Simulation summary

1. monoclinic Na$_{2}$CdSiSe$_{2}$Te$_{2}$ [C2, No. 5]: HSE06 calculated E$_{g}$ (direct) 2.292 eV
2. cubic ordered Ni$_{2}$Sn$_{0.5}$Si$_{0.5}$O$_{4}$ [F-43m, No. 216], at 4 GPa: LDA+U total magnetic moment per atom 0.57 μ_B/atom
3. tetragonal LaPt$_{2}$Al$_{2}$ [P4/mmm, No. 123]: MS2 formation energy from the elements -1.00 eV/atom
4. tetragonal AgIn$_{5}$ [P4/mmm, No. 123]: optB88-vdW formation energy from the elements 0.01 eV/atom
5. Na4SeS [Pmmn], 2 + 2 superlattice: PBEsol formation energy from the elements -1.05 eV/atom
6. w-BN, +2.25% shear strain between [1-100] and [11-20]: HISS (remark: without LO-TO splitting) highest phonon wavenumber at q = 0 (without LO–TO splitting) 1189 cm-1 [experiment: unstrained BN (hexagonal, AA' stacking, P63/mmc): highest zone-centre phonon = 1366 cm⁻¹ (Raman spectroscopy)]
7. In4BPSb4 [R3m]: optB86b-vdW (remark: doubtful: it includes the strain energy of another functional's geometry) formation energy from the elements 0.18 eV/atom
8. hexagonal Ba$_{2}$PdAuP$_{2}$ [P-6m2, No. 187], at 2 GPa: HSE06 wavenumber of the lowest-lying optical phonon at the Brillouin zone centre (negative if imaginary) 63.70 cm-1
9. rhombohedral ordered Sn$_{0.5}$Ge$_{0.25}$Si$_{0.25}$ [R3m, No. 160]: PET-OMAD-S (machine-learned potential) Hill-averaged shear modulus G$_{H}$ 23.20 GPa, polycrystalline Young's modulus (Hill) 60.69 GPa, C$_{11}$ 85.33 GPa, C$_{12}$ 35.52 GPa, C$_{13}$ 33.52 GPa, C$_{33}$ 98.55 GPa
10. tetragonal Sc$_{2}$RuNi [P4/mmm, No. 123]: r2SCAN+rVV10 near-Fermi-level density of states (DOS, window half-width ≈ 0.2 eV) 0.367 states/eV per atom, ⟨v$_{F}$⟩ 4.666 10⁵ m/s
11. monoclinic Ta$_{9}$Sn$_{2}$Pb [C2/m, No. 12]: vdW-DF-cx near-Fermi-level density of states (DOS, window half-width ≈ 0.4 eV) 0.690 states/eV per atom
12. rhombohedral ScHBrI [R3m, No. 160]: rev-vdW-DF2 atomic volume 21.4 Å3/atom
13. monoclinic SnO$_{2}$ [P2$_{1}$/c, No. 14]: r2SCAN atomic volume 11.9 Å3/atom [experiment: SnO2 (P42/mnm): volume = 11.97 Å³/atom (diffraction)]
14. monoclinic MgSiO$_{3}$ [C2/m, No. 12]: rigid-ion Morse (force field) bulk modulus B$_{0}$ 145 GPa [experiment: MgSiO3 (perovskite, Pnma): bulk modulus = 247 GPa (single crystal, 298 K, isothermal, K0' = 4, X-ray diffraction compression)]
15. LaAuO3 [R-3c], on the lattice of LaCuO3: HSE06 calculated VBM–CBM gap 0.00 eV
16. trigonal ordered Mg$_{0.5}$Hg$_{0.5}$S [P3m1, No. 156], +2.25% uniaxial strain along [1-100]: PET-OMAD-S (machine-learned potential) wavenumber of the lowest-lying optical phonon at the Brillouin zone centre (negative if imaginary) 21.21 cm-1